Within PET-OMat-S (machine-learned potential), Cs4PBr in No. 166 is found to have an elastic tensor component C44 of 4.23 GPa.

The (100) surface of InGa2Bi3 in I-4m2 (9.3 Å film) was studied in PBE, where its electron affinity equals 4.03 eV.

Within HSE06@PBE, the (110) surface of orthorhombic tridymite (SiO2) in C2221 (13.0 Å film) is found to have a calculated minimum direct band gap of 3.690 eV. When bulk SiO2 (P42/mnm) is measured, the optical gap is 8.75 eV (single crystal, 290 K, optical absorption threshold).

GePbSi2C3Sn in No. 6 was studied in r2SCAN, where its calculated VBM–CBM gap equals 0.00 eV.

The (100) face of Hg5STe4 in No. 44 (6.8 Å film) was studied in PBEsol, where its IP equals 5.01 eV.

Within PET-OMat-S (machine-learned potential), v_Ta^× (site 2 of 2) in Ta4MnS8 in No. 194 (26-atom cell, from the pure elements) is found to have a formation enthalpy of 4.87 eV.

Within PBEsol, wurtzite SiGe in P63mc is found to have an a of 3.912 angstrom, a lattice parameter c of 6.462 angstrom, a ρ of 3.904 g/cm³, an average nearest-neighbor distance of 2.401 angstrom and a d_min (non-H atoms only) of 2.401 angstrom.

Within PBE+D3(BJ), CsLiTeO4 in No. 82 (remark: doubtful: it includes the strain energy of another functional's geometry) is found to have an E_f of -1.26 eV/atom.

Within PBE+D3(BJ), hexagonal La2O3 in P-3m1 is found to have a calculated largest spacing between adjacent energy levels near the Fermi level of 3.876 eV and a calculated energy of the lowest unoccupied state relative to the highest occupied state of 3.876 eV. Measurements on La2O3 (P-3m1) find a band gap of 6.0 eV (indirect, approximate).

V_Se^× (site 1 of 3) in Bi4Se3Te3 in No. 8 (30-atom cell, from the pure elements) was studied in optB88-vdW (remark: doubtful: it includes the strain energy of another functional's geometry), where its formation enthalpy equals 2.02 eV.

InGaAlN3 in No. 8 was studied in PBEsol, where its bulk modulus B_0 equals 173 GPa.

Within optB86b-vdW, the (001) surface of Ru2GeSi in P21 (4.8 Å film) (remark: doubtful: it includes the strain energy of another functional's geometry) is found to have a surface formation energy of 2.29 J/m².